{"formula": "monoclinic NbSe2Br2", "sg": "C2/m", "xc": "HSE06 hybrid DFT", "calculated minimum direct band gap [eV]": 1.78}
{"formula": "RbTlSe", "sg": "P4/nmm", "xc": "HSE06 hybrid DFT", "calculated minimum direct band gap [eV]": 1.56}
{"formula": "Ba2Sc2O5", "sg": "Pbam", "xc": "HSE06 hybrid DFT", "calculated minimum direct band gap [eV]": 4.32}
{"formula": "hexagonal AlB4O6N", "sg": "P6_3mc", "xc": "r2SCAN meta-GGA", "calculated minimum direct band gap [eV]": 8.46}
{"formula": "monoclinic BiOI", "sg": "C2/m", "expt.": "BiOI (P4/nmm): smallest direct gap 1.94 eV (298 K, optical absorption)", "xc": "HSE06 hybrid DFT", "calculated minimum direct band gap [eV]": 2.34}
{"formula": "BN", "sg": "Imm2", "expt.": "BN (hexagonal layered, P63/mmc): smallest direct gap 6.36 eV (film, 300 K, photocurrent excitation spectroscopy)", "xc": "HSE06 hybrid DFT", "calculated minimum direct band gap [eV]": 3.11}
{"formula": "monoclinic MgPbGe2O6", "sg": "C2/c", "xc": "HSE06 hybrid DFT", "calculated minimum direct band gap [eV]": 4.61}
{"formula": "rhombohedral NbNaTe2", "sg": "R3m", "xc": "HSE06 hybrid DFT", "calculated minimum direct band gap [eV]": 1.19}